DFT results

Calculations on tetragonal KLiGa₂S₄ (I4̄) with HSE yield a calculated bandgap energy of 3.7 eV.
With DD-RSH-CAM, we obtain for orthorhombic tin monoxide (SnO) (Pmn2₁) (+1.2% shear strain between [100] and [001]) a calculated bandgap energy of 2.4 eV. In experiments on unstrained SnO (P4/nmm), the band gap is 0.7 eV (indirect, approximate).
With r2SCANh, we obtain for HfTeH2 (I4mm) a calculated bandgap energy of 1.2 eV.
With HSE06+D3, we obtain for trigonal Bi₄Sb₂S₃ (P3̄m1) a calculated bandgap energy of 0.8 eV.
Calculations on monoclinic CdHgZn₄Se₂Te₄ (C2) with GGA-PBEsol yield a calculated bandgap energy of 0.4 eV.
With r²SCAN, we obtain for trigonal B₂Al₄P₃As₃ (P3m1) a calculated bandgap energy of 0.6 eV.
Calculations on Zn4S2SeTe (Pm) with r²SCAN yield a calculated bandgap energy of 1.5 eV.
Calculations on AsP (P-3m1) with LDA (remark: doubtful: it relaxed to a cell whose proportions differ from the given one's by over 8%) yield a calculated bandgap energy of 0.0 eV. In experiments on P0.5As0.5 (alloy, Cmce), the band gap is 0.26 eV (absorption edge from polarised infrared reflection).
With HSE, we obtain for Pb2AlTaO6 (Fm-3m) (at 1.5 GPa) a calculated bandgap energy of 3.8 eV.
Calculations on trigonal Ga₂AlBP₄ (P3m1) (+3% biaxial strain in the (10-10) plane, other dimensions held) with DSH yield a calculated bandgap energy of 1.3 eV.
With HSE, we obtain for rhombohedral Ca₂Pd₃Ga (R3̄m) a calculated bandgap energy of 0.0 eV.
With HSE, we obtain for LaRu2Ga2C (P4/mmm) a calculated bandgap energy of 0.0 eV.